[DFT (PBEsol)] cubic AlMg (Fd-3m, #227): volume = 19.0 Å³ per atom
[DFT (PBE)] cubic cadmium thioindate: volume = 23.8 Å³ per atom; vs experiment: volume 22.48 Å³/atom (diffraction)